PBEsol gives rhombohedral PNi₂GaO₆ [R3] a volume of 9 Å^3/atom. MACE-MPA-0 (machine-learned potential) predicts that rhombohedral BiGa₂FeO₆ [R3] (remark: not the ground state) has a volume of 12 Å^3/atom. rev-vdW-DF2 predicts that monoclinic KSbI₄ [C2/m] has a volume of 43 Å^3/atom. PET-OMat-S (machine-learned potential) predicts that 2H-CuAlO2 [P63/mmc] (+1.6% uniaxial strain along [11-20]) has a volume of 10 Å^3/atom. Experiment gives unstrained CuAlO2 (P63/mmc) a volume of 9.99 Å³/atom (diffraction). HSE06 gives PdTe2 [P-3m1] (-1.5% biaxial strain in the (10-10) plane) a volume of 24 Å^3/atom. Measurements on unstrained PdTe2 (P-3m1) find a volume of 23.90 Å³/atom (113 K, diffraction). PBEsol gives monoclinic MgCd₂Sn₂O₅ [Cm] a volume of 15 Å^3/atom. HSE06+D3 predicts that triclinic C₁₀H₁₀Cl₂HgN₆O₂ [P-1] has a volume of 11 Å^3/atom. Experiment gives it a volume of 11.54 Å³/atom (298 K, diffraction). BEEF-vdW predicts that tetragonal Ti₃Au₅ [P4/mmm] has a volume of 18 Å^3/atom. PET-OMAD-S (machine-learned potential) predicts that triclinic RbKC₂ [P-1] has a volume of 27 Å^3/atom. PBEsol gives tetragonal TiTa₄Fe₅ [P4/mmm] (+1.2% (001) biaxial strain) a volume of 14 Å^3/atom. SG4 predicts that tetragonal TiNi₂Al₅ [I4/mmm] has a volume of 14 Å^3/atom. rev-vdW-DF2 predicts that trigonal NbMo₃Se₇Te [P3m1] has a volume of 21 Å^3/atom. HSE06 predicts that tetragonal Gd₃S₂F₄ [I4/mmm] ([001] axis strained uniaxially by +1.5%) has a volume of 17 Å^3/atom. rVV10 gives triclinic C₄₀H₆₀N₂O₆ [P-1] (at p = 1 GPa) a volume of 7 Å^3/atom. Experimentally, C40H60N2O6 (P-1) at ambient pressure has a volume of 8.25 Å³/atom (120 K, diffraction). PBEsol gives tetragonal Cs₂LaInI₆ [P4/mmm] a volume of 51 Å^3/atom. r²SCAN predicts that cubic Fe₃CoN₄ [P-43m] (+1% (001) biaxial strain) has a volume of 9 Å^3/atom. r²SCAN gives trigonal Mo₂N [P-31m] a volume of 12 Å^3/atom. Experimentally, Mo2N (I41/amd) has a volume of 11.76 Å³/atom (diffraction). PBEsol gives CaB4O7 [Cmcm] a volume of 8 Å^3/atom. PET-OMat-S (machine-learned potential) gives chalcopyrite CuBSe₂ (+1% (100) biaxial strain) a volume of 17 Å^3/atom. MACE-MPA-0 (machine-learned potential) predicts that tetragonal WGe₂ [I4/mmm] (-1.2% (110) biaxial strain) has a volume of 15 Å^3/atom. MACE-MPA-0 (machine-learned potential) gives trigonal Co₃Ir [P3m1] a volume of 12 Å^3/atom. EAM (force field) predicts that monoclinic Co₄PtNi₃ [C2/m] (-0.75% (100) biaxial strain) has a volume of 11 Å^3/atom. SOGGA predicts that In2SnGeSe4 [P2/m] has a volume of 24 Å^3/atom. PET-MAD-S 1.6 (machine-learned potential) predicts that tetragonal Fr₂PdF₅ [P4/mmm] has a volume of 22 Å^3/atom.